* PAs (R3m, rhombohedral): r2SCAN+rVV10 density of states N(E) averaged over approximately EF ± 0.2 eV 0.093 states/eV per atom
* orthorhombic perovskite barium metaplumbate, uniaxial ε_[100] = +1%, ε⊥ = 0: r2SCAN (remark: doubtful) mh* (harmonic average over directions) 0.638 m0
* Co2PtNi (C2/m, monoclinic): MACE-MPA-0 (machine-learned potential) (remark: without LO-TO splitting) highest phonon wavenumber at q = 0 (without LO–TO splitting) 245 cm⁻¹
* IrPtNi2Si4 (Pm, monoclinic): PBEsol lattice parameter a 5.237 Å, unit-cell parameter b 3.449 Å, c 5.881 Å, mass density 9.646 g/cm3, average distance from each atom to its closest neighbor 2.335 Å, β (conventional cell) 90.18 °
* BiPb (R-3m, rhombohedral): LDA (VWN) (remark: doubtful) density of states N(E) averaged over approximately EF ± 0.2 eV 0.686 states/eV per atom
* LiPdGa2 (Fm-3m, cubic): PET-OMat-S (machine-learned potential) atomic volume 14.7 Å³/atom; vs experiment: volume = 13.87 Å³/atom (diffraction)
* YVO2Se2 (P-4m2, tetragonal): LDA (VWN) density of states N(E) averaged over approximately EF ± 0.2 eV 0.933 states/eV per atom
* cotunnite-type strontium chloride: PBEsol atomic volume 24.9 Å³/atom; vs experiment: SrCl2 (Fm-3m): volume = 28.30 Å³/atom (diffraction)
* BaB2ZrO6 (R-3, rhombohedral), +2% isotropic strain within the (0001) plane: r2SCAN (remark: doubtful) mh* (harmonic average over directions) 2.268 m0
* Mg2Zn (I4/mmm): PET-OMAD-S (machine-learned potential) E_f -0.04 eV atom⁻¹
* ordered Mg0.5Cd0.5Te (I-42d, tetragonal): LDA atomic volume 33.0 Å³/atom
* LaGdO3 (P3m1): LDA largest on-site spin moment 6.982 μB
* ordered GeZr0.5Ti0.5O3 (Amm2, orthorhombic): mBJ mh* (harmonic average over directions) 0.942 m0
* B7N4P3 (R3m, rhombohedral): r2SCAN computed VBM–CBM gap 0.00 eV
* ordered Mg0.5Cd0.25Zn0.25Se (P4/mmm, tetragonal), -2.25% isotropic strain within the (110) plane: PBEsol E_strained − E_unstrained 8.907 meV atom⁻¹, average in-plane stress (tensile positive) -3.226 GPa
* TlInV2O6 (R-3), R-3 order with 100% unlike pairs: PBE atomic volume 24.8 Å³/atom